Calculated properties

We ran rVV10 on t-HfO₂ and found that its volume is 11.4 A^3/atom. Experiment gives HfO2 (P21/c) a volume of 11.53 Å³/atom (diffraction).